At the PBEsol level, LaYSc2O6 (space group I-42m) shows an energy of formation of -3.54 eV/atom. At the PBEsol level, a sheet of HfVSe4 shows a net moment of 0.19 μB/atom. According to SevenNet-l3i5+D3(BJ) (machine-learned potential), ordered Cd$_{0.5}$Hg$_{0.5}$Se (space group #115) (+1% biaxial strain parallel to (001)) has a volume of 29.3 Å³/atom. According to PET-MAD-S 1.6 (machine-learned potential), O3-type sodium cobalt oxide (-3% [0001] uniaxial strain) has an energy relative to the unstrained cell of 5.742 meV/atom and a uniaxial stress, positive in tension of -6.723 GPa. According to PET-MAD-S 1.6 (machine-learned potential), KAgBr$_{2}$ (space group #123) (remark: without LO-TO splitting) has a top optical phonon of 175 cm-1. At the PBE level, HfWO4 (space group P4/mmm) shows a volume of 10.6 Å³/atom. At the WC level, L12 Ir$_{3}$Sc (space group #221) (using the ScPt$_{3}$ cell parameters) shows a density of states within about 0.2 eV of the Fermi level of 1.064 states/eV per atom and a mean Fermi velocity of 3.884 10⁵ m/s. According to r2SCAN+rVV10, SnGeSe2 (space group Pm) (+1.2% shear strain between [001] and [010]) (remark: doubtful: so small a gap may close between the k-points) has a calculated band gap of 0.06 eV. According to PBEsol, GaB$_{6}$P$_{7}$ (space group #160) has an energy of formation of -0.32 eV/atom. In the lab, CuInSe2 (I-42d) shows a volume of 24.30 Å³/atom (293 K, diffraction). According to revPBE+D3, alpha-copper indium diselenide has a volume of 24.8 Å³/atom. At the PBE+D3(BJ) level, a 2D sheet of ordered ZrS$_{0.5}$Se$_{1.5}$ shows an ionization energy of 5.61 eV. According to PBE0@PBE, SnPb$_{2}$S$_{4}$ (space group #40) has a calculated smallest direct gap of 3.239 eV.